DFT results

ScSb5O12 in R-3m, no. 166
functional: MACE-MPA-0 (machine-learned potential)
remark: without LO-TO splitting
highest-frequency Γ mode without LO–TO splitting: 776 cm^-1

Si3Sn in P-4m2, +1.6% biaxial strain in the (001) plane, other dimensions held
functional: DFT-r2SCAN
remark: without LO-TO splitting
highest-frequency Γ mode without LO–TO splitting: 440 cm^-1

Pb4SSe2Te in Pmm2, no. 25
functional: GFN1-xTB (tight binding)
remark: without LO-TO splitting
highest-frequency Γ mode without LO–TO splitting: 249 cm^-1

Zn2SSe in P-4m2
functional: DFT-r2SCAN
remark: without LO-TO splitting
highest-frequency Γ mode without LO–TO splitting: 286 cm^-1

Cd2PCl in R3m, no. 160
functional: PBE+D3(BJ)
remark: without LO-TO splitting
highest-frequency Γ mode without LO–TO splitting: 298 cm^-1

InTe, sheet, on the lattice of InSe
functional: MACE-MPA-0 (machine-learned potential)
remark: without LO-TO splitting
highest-frequency Γ mode without LO–TO splitting: 210 cm^-1

rock-salt zirconium(III) nitride in Fm-3m, no. 225
functional: DFT (LDA)
remark: without LO-TO splitting
highest-frequency Γ mode without LO–TO splitting: 513 cm^-1

W3MoO12 in P4
functional: PET-OMat-S (machine-learned potential)
remark: without LO-TO splitting
highest-frequency Γ mode without LO–TO splitting: 1005 cm^-1

carbon, two-dimensional structure, both in-plane lattice constants changed by +2.4%
functional: rSCAN
remark: without LO-TO splitting
highest-frequency Γ mode without LO–TO splitting: 1469 cm^-1

GeSi2 in P-3m1, no. 164, (0001) biaxial strain, ε = -1%
functional: Tersoff (force field)
remark: without LO-TO splitting
highest-frequency Γ mode without LO–TO splitting: 524 cm^-1

zinc germanium dinitride in P3m1, no. 156
functional: DFT-PBE
remark: without LO-TO splitting
highest-frequency Γ mode without LO–TO splitting: 744 cm^-1
expt.: ZnGeN2 (Pna21): highest zone-centre phonon = 785.9 cm⁻¹ (single crystal, polarized micro-Raman)

PbGe in F-43m
functional: revTPSS
remark: without LO-TO splitting
highest-frequency Γ mode without LO–TO splitting: 179 cm^-1

WNi in P4/mmm, -2.4% biaxial strain in the (001) plane
functional: DFT-PBE
remark: without LO-TO splitting
highest-frequency Γ mode without LO–TO splitting: 260 cm^-1

NiAs-type IrSn in P63/mmc
functional: DFT-PBEsol
remark: without LO-TO splitting
highest-frequency Γ mode without LO–TO splitting: 177 cm^-1

SiGe in Pmm2, +3% biaxial strain in the (001) plane
functional: DFT (LDA)
remark: without LO-TO splitting
highest-frequency Γ mode without LO–TO splitting: 452 cm^-1
expt.: Si0.5Ge0.5 (diamond-type random alloy, Fd-3m): highest zone-centre phonon = 490 cm⁻¹ (film, 300 K, Raman scattering)

WMoS6 in P4mm, no. 99
functional: PET-OMAD-S (machine-learned potential)
remark: without LO-TO splitting
highest-frequency Γ mode without LO–TO splitting: 529 cm^-1

Ga2PSb in P3m1, on the lattice of Ga2AsSb
functional: PET-OMat-S (machine-learned potential)
remark: without LO-TO splitting
highest-frequency Γ mode without LO–TO splitting: 298 cm^-1

Sr2TiPbO6 in Fm-3m, no. 225
functional: WC
remark: without LO-TO splitting
highest-frequency Γ mode without LO–TO splitting: 803 cm^-1

calcium zirconium trioxide in P4mm, no. 99, keeping the PbZrO3 lattice
functional: DFT-PBEsol
remark: without LO-TO splitting
highest-frequency Γ mode without LO–TO splitting: 572 cm^-1

YScN2 in P4/mmm, no. 123
functional: DFT-r2SCAN
remark: without LO-TO splitting
highest-frequency Γ mode without LO–TO splitting: 538 cm^-1

rock-salt columbium carbide, (001) biaxial strain, ε = -2.4%
functional: PET-OMat-S (machine-learned potential)
remark: without LO-TO splitting
highest-frequency Γ mode without LO–TO splitting: 564 cm^-1
expt.: unstrained NbC (Fm-3m): zone-centre TO phonon = 17 THz (zone-centre optical mode, TO and LO not distinguished)

B2Al2Sb3As in R3m
functional: PET-OMAD-S (machine-learned potential)
remark: without LO-TO splitting
highest-frequency Γ mode without LO–TO splitting: 583 cm^-1

Fe5Co4Ni in Cmmm, no. 65
functional: PET-OMat-S (machine-learned potential)
remark: without LO-TO splitting
highest-frequency Γ mode without LO–TO splitting: 285 cm^-1

Hf2CrMoN4 in P4mm, no. 99
functional: PET-OMat-S (machine-learned potential)
remark: not the ground state; without LO-TO splitting
highest-frequency Γ mode without LO–TO splitting: 588 cm^-1

ZrPtSe4 in P2/c, +1% biaxial strain in the (100) plane
functional: PET-MAD-S 1.6+D3(BJ) (machine-learned potential)
remark: without LO-TO splitting
highest-frequency Γ mode without LO–TO splitting: 242 cm^-1

hafnium zirconate in Cmmm, no. 65, uniaxially strained by +3% along [001]
functional: DFT-PBE
remark: without LO-TO splitting
highest-frequency Γ mode without LO–TO splitting: 758 cm^-1

CuAu-type LiBi, uniaxially strained by +2.4% along [100]
functional: DFT (LDA)
remark: doubtful: the k-mesh, or the interpolation on it, may be too coarse; without LO-TO splitting
highest-frequency Γ mode without LO–TO splitting: 266 cm^-1

diantimony tritelluride in R-3m, no. 166, (0001) biaxial strain, ε = -0.5%
functional: CHGNet 0.3.0+D3(BJ) (machine-learned potential)
remark: without LO-TO splitting
highest-frequency Γ mode without LO–TO splitting: 126 cm^-1
expt.: unstrained Sb2Te3 (R-3m): highest zone-centre phonon = 166.4 cm⁻¹ (Raman)

Janus SnSSe in P3m1, no. 156
functional: PBE+D3(BJ)
remark: without LO-TO splitting
highest-frequency Γ mode without LO–TO splitting: 307 cm^-1

tungsten(IV) telluride, two-dimensional structure
functional: LAK
remark: without LO-TO splitting
highest-frequency Γ mode without LO–TO splitting: 245 cm^-1

B2 SiRu
functional: AM05
remark: without LO-TO splitting
highest-frequency Γ mode without LO–TO splitting: 252 cm^-1

InScSTe2, two-dimensional structure
functional: DFT (LDA)
remark: without LO-TO splitting
highest-frequency Γ mode without LO–TO splitting: 281 cm^-1